First-principles data

AlIn2GaTeSe3 in Cm by LDA (remark: doubtful: it includes the strain energy of another functional's geometry) => alloy formation enthalpy from the Cm parent compounds In₃GaTeSe₃ and Al₃GaTeSe₃ 10.35 meV atom⁻¹
CsBaI₃ in Pnma by PBEsol => formation energy -1.91 eV per atom
ScSb3Se2Te4, neutral Se-on-Sb antisite (site 1 of 3) in a sheet, 20-atom cell, from the pure elements by PBEsol (remark: doubtful: it includes the strain energy of another functional's geometry) => formation energy 1.00 eV
hcp Li in P6₃/mmc, Cd(Li), site fraction 1/48 by PBEsol => lattice parameter a 3.059 Å, c lattice constant 4.968 Å, average nearest-neighbor distance at the 12-coordinate dopant site 2.970 Å, relative change in mean atomic volume -1.324 %
K₃Cl₂Br in Immm by SevenNet-l3i5 (machine-learned potential) => formation energy -1.95 eV per atom
Cs₂FI in R3̄m, (112̄0) facet, film thickness 4.8 Å by PBEsol => E_vac − E_VBM 4.75 eV
Hf2Se3S in Cm, sheet, 3 layers by PBE0@PBE => calculated smallest direct gap 1.934 eV; vs observed: bulk Hf2Se3S (alloy, P-3m1): band gap = 1.35 eV (300 K, optical absorption edge)
Li₂ZnSi₃ in Cm, As(Si) (next to 6 Li, 1 Si and 3 Zn), site fraction 1/12 by PBE => density of states within about 0.4 eV of the Fermi energy 0.203 states/eV per atom
Ag₃In in C2/m, (100) facet, film thickness 5.0 Å by optB88-vdW (remark: doubtful) => density of states within about 0.2 eV of the Fermi energy 0.398 states/eV per atom
SnPbSTe in R3m, (112̄0) facet, film thickness 11.0 Å by LDA => E_vac − E_VBM 4.72 eV
SnSiGe₂ in P3m1, Sb(Sn), site fraction 1/9 by SCAN (remark: doubtful: it includes the strain energy of another functional's geometry) => substitution energy E_sub 0.39 eV
Ga4Al4Si3GeO20 in P1 by PBE => avg. distance from Si to its 4 NNs 1.652 Å
MgAu₂TiGe₂ in R3m by PET-OMAD-S (machine-learned potential) => V/N 18.8 Å3/atom
CdZn₅O₆ in P3m1, Mg(Zn) (site 3 of 5), 20% Mg doping by LDA => lattice parameter a 3.232 Å, c lattice constant 15.87 Å, average nearest-neighbor distance at the 4-coordinate dopant site 1.953 Å, relative change in mean atomic volume 0.247 %
hcp Fe in P6₃/mmc by MS2 => density of states within about 0.2 eV of the Fermi energy 1.140 states/eV per atom, mean carrier speed at the Fermi energy 3.813 10⁵ m/s
Sn₂SSe₃ in P3m1, neutral V(Se) (site 1 of 3), 24-atom simulation cell, with respect to the elemental phases by MACE-MPA-0+D3(BJ) (machine-learned potential) => formation energy 1.42 eV
Mg₄Sn₂SiGeN₈ in P1 by PBE (remark: doubtful: it includes the strain energy of another functional's geometry) => formation energy -0.65 eV per atom
WMoSeTe₃ in P3m1, S(Se), site fraction 1/4 by rev-vdW-DF2 => lattice parameter a 3.468 Å, c lattice constant 13.78 Å, average nearest-neighbor distance at the 3-coordinate dopant site 2.443 Å, relative change in mean atomic volume -0.710 %
ThCr2Si2-type LaPd₂As₂ by optB86b-vdW => density of states within about 0.2 eV of the Fermi energy 0.342 states/eV per atom
Si5GeC6 in P31m by WC (remark: doubtful: it includes the strain energy of another functional's geometry) => alloy formation enthalpy from the P6̄m2 parent compounds GeC and SiC -0.264 meV atom⁻¹
InGaAs₂ in Cm by r²SCAN => lattice parameter a 21.67 Å, b-axis lattice constant 4.165 Å, c lattice constant 7.215 Å, D_calc 5.425 g/cc, average nearest-neighbor distance ⟨d_NN⟩ 2.512 Å, lattice angle β of the conventional cell 109.4 degrees
Hf2SnSiO8 in I-4m2, Bi substituting for Sn, 1 in 4 by PBE (remark: doubtful: it includes the strain energy of another functional's geometry) => substitution energy E_sub 2.92 eV
HfTaSe₄, ultrathin sheet by PBE => mean in-plane stiffness (2D Young's modulus) 72.50 N/m
In₃GaN₄ in Cm, (010) facet, film thickness 3.4 Å by PBEsol => specific surface energy 1.18 J m⁻²
PbGe2Si3C6 in P31m by LAK (remark: doubtful: it includes the strain energy of another functional's geometry) => formation energy 0.34 eV per atom
GeCr₂SiTe₆ in R3, ultrathin sheet, 1 layer thick by LDA => energy of cleavage 0.20 J m⁻²
MgCuZnO₃ in P3m1, (112̄0) facet, film thickness 9.6 Å by r²SCAN => density of states within about 0.2 eV of the Fermi energy 0.217 states/eV per atom, electron spin polarization in an energy window around E_F -94.88 %, highest spin moment of any atom 0.630 μ_B
VOCl in Pmmn, sheet, 2 layers by PBEsol => density of states within about 0.2 eV of the Fermi energy 0.799 states/eV per atom, electron spin polarization in an energy window around E_F 100 %, highest spin moment of any atom 1.919 μ_B
In₃Al₂P₄As in R3m, (112̄0) facet, film thickness 6.1 Å by LDA => calculated smallest direct gap 0.571 eV
LaPd5 in P6/mmm by PBEsol => lattice parameter a 5.299 Å, c lattice constant 4.425 Å; vs observed: a = 5.3, c = 4.431 Å (diffraction)
NiCu in P-6m2, (11-20) surface, 7.4 Å film by r²SCAN => total magnetic moment per atom 0.23 μB per atom
TiCu in P6̄m2, (112̄0) facet, film thickness 8.1 Å by PBE => specific surface energy 1.51 J m⁻²